Simulation summary

## rhombohedral Hg2BiBr [R3m]
DFT (LDA) results
density of states within about 0.2 eV of the Fermi level: 0.176 states/eV per atom
mean Fermi velocity: 4.084 10⁵ m/s

## orthorhombic PbSnSTe [Pmm2], -1.5% isotropic strain within the (001) plane
DFT-r2SCAN results
longest distance from Pb to its first shell of neighbours: 3.237 Å
strain normal to the (001) plane: 1.317 %

## Ga3PAs2 [P63mc]
DFT-PBEsol results
electron effective mass: 0.15 electron masses

## ordered Bi2Te0.5Se2.5, sheet
PBE0@PBE results
remark: doubtful
electron affinity: 4.58 eV

## rhombohedral ordered Ge2.5Si1.5C [R3m], -3% isotropic strain within the (0001) plane
DFT-PBEsol results
lattice constant a: 3.515 Å
lattice constant c: 46.39 Å
density: 4.732 g/cm³
mean distance to the nearest neighbour: 2.138 Å
shortest distance from Si to its first shell of neighbours: 2.093 Å
longest distance from Si to its first shell of neighbours: 2.405 Å

## hexagonal InPbSi [P63/mmc]
DFT (LDA) results
calculated band gap: 0.00 eV

## wurtzite GaP [P63mc], -1.5% biaxial strain in the (0001) plane
DFT-r2SCAN results
lowest optical phonon at the zone centre (negative if imaginary): 81.43 cm⁻¹
mean electronic relative permittivity: 9.123
long-wavelength refractive index (mean over directions): 3.021
birefringence (extraordinary less ordinary index): 0.106
experimental value: unstrained GaP (F-43m): electronic permittivity = 9.036 (300 K), refractive index = 3.02

## hexagonal Ag6CSe [P-6m2]
DFT-PBEsol results
volume: 17.0 Å³ per atom